Calculated properties

Formula; Space group; Functional; Calculated band-gap energy [eV]; experimental value
Hg2BeTe3; Cmc2_1, no. 36; GW (G0W0 from r²SCAN); 1.35; -
BaEuAl4O8; Imm2, no. 44; HSE; 2.26; -
C18H12BrN5O; P-1, no. 2; r²SCAN+rVV10; 3.35; -
YAg2BiSe4; P2/m, no. 10; HSE; 0.91; -
Cs2CeAcS4; P2/m, no. 10; HSE; 3.06; -
monoclinic EuNbO4; -; r²SCAN; 0.58; optical gap 4.73 eV (from a fit that allows for excitons, at an unstated temperature, by diffuse reflectance, on a powder)
ScAm(BO3)2; R-3, no. 148; HSE; 3.14; -
KTlSc2S4; P-6m2; HSE; 2.17; -
Hf2Ru6C; Fm-3m, no. 225; HSE; 0.00; -
Zr2VCo2; Immm, no. 71; r²SCAN; 0.00; -
AgVF5; C2/c, no. 15; r²SCAN+U; 0.96; -
C12H21NO4; P1, no. 1; HSE; 6.41; -
Sr2YNi2AlO7; Ima2, no. 46; HSE; 2.77; -
CsPuTeO6; Imma; r²SCAN; 0.74; -
C18H12CrN3O2; P-1; HSE; 2.56; -
Ra2ScPuO6; Fm-3m, no. 225; HSE; 2.83; -